First-principles data

SCAN gives ScAl3BN5 [Cm] a computed band gap of 2.8 eV.

HSE06 gives Li2LaNi [Cmcm] (on the lattice of Mg2LaNi) a computed band gap of 0.0 eV.

r2SCAN gives Ba$_{4}$SbTe$_{2}$I [I4/mmm, tetragonal] a computed band gap of 0.9 eV.

HSE06 predicts that TlLi$_{2}$BiCl$_{6}$ [R$\bar{3}$, rhombohedral] (pressurized to 1 GPa) has a computed band gap of 4.1 eV.

RS-DDH predicts that SrLa$_{2}$PbO$_{6}$ [R$\bar{3}$, rhombohedral] has a computed band gap of 4.4 eV.

PBEsol+DMFT predicts that Co$_{2}$Ag$_{2}$GaSb [P$\bar{6}$m2, hexagonal] has a computed band gap of 0.0 eV.

PBEsol gives ordered Al$_{0.8}$In$_{0.2}$P$_{0.4}$Sb$_{0.6}$ [Imm2, orthorhombic] (under uniaxial strain of +0.75% in the [001] direction) a computed band gap of 0.7 eV.

r2SCAN predicts that HfSnS$_{2}$Te$_{2}$ [Imma, orthorhombic] (ε$_{biax}$ = +2.4% in the (001) plane, all other strains zero) has a computed band gap of 0.0 eV.

r2SCAN predicts that Co$_{3}$Pb [Cmcm, orthorhombic] (remark: doubtful: it relaxed to a cell whose proportions differ from the given one's by over 8%) has a computed band gap of 0.0 eV.

PBEsol gives Ir$_{4}$Rh$_{4}$Zn$_{4}$MgAl$_{3}$ [P$\bar{4}$2m, tetragonal] a computed band gap of 0.0 eV.

HSE03 gives CdI2-type TiTe$_{2}$ a computed band gap of 0.0 eV. When it is measured, the band gap is 0 eV (metallic, no gap).

AM05 predicts that FeMnO$_{3}$ [P2$_{1}$/m, monoclinic] has a computed band gap of 0.0 eV.

BLYP+D3 predicts that orpiment (As$_{2}$S$_{3}$) has a computed band gap of 1.8 eV. Experiment gives As2S3 (P21/c) a band gap of 2.5 eV (monoclinic).

r²SCAN50 gives stannite-type Cu$_{2}$HgSiTe$_{4}$ (under uniaxial strain of +2% in the [100] direction) a computed band gap of 2.9 eV.

PBEsol predicts that Zr$_{2}$MnCu [Immm, orthorhombic] (biaxial ε$_{∥}$ = +1.5%, (001) plane) has a computed band gap of 0.0 eV.

HSE06 predicts that Tl$_{2}$AuI$_{3}$Br$_{2}$ [P$\bar{1}$, triclinic] has a computed band gap of 1.0 eV.

rVV10 predicts that Nb$_{4}$WSe$_{10}$ [R3m, rhombohedral] (biaxial ε$_{∥}$ = +3%, (0001) plane) has a computed band gap of 0.0 eV.

PBEsol gives YbNi$_{2}$As$_{2}$ [I4/mmm, tetragonal] a computed band gap of 0.0 eV.

evGW0@r²SCAN gives ordered Ta$_{1.5}$Nb$_{0.5}$O$_{5}$ [Cm, monoclinic] a computed band gap of 3.4 eV.

PBEsol predicts that Sc2HfNiCu2Al3 [Amm2] (+1.2% biaxial strain in the (001) plane) has a computed band gap of 0.0 eV.

r2SCAN gives CaPb$_{2}$Hf$_{3}$O$_{9}$ [Cmmm, orthorhombic] (pressurized to 4.5 GPa) a computed band gap of 3.6 eV.

HSE06 predicts that Co$_{4}$PdPt [Cm, monoclinic] (same cell size and shape as Co$_{4}$PdNi) has a computed band gap of 0.0 eV.

HSE06 gives MnNbSe$_{3}$ [P2$_{1}$/m, monoclinic] a computed band gap of 0.0 eV.

LDA (VWN)+SOC gives Zr$_{2}$NbMo$_{3}$ [R$\bar{3}$m, rhombohedral] a computed band gap of 0.0 eV.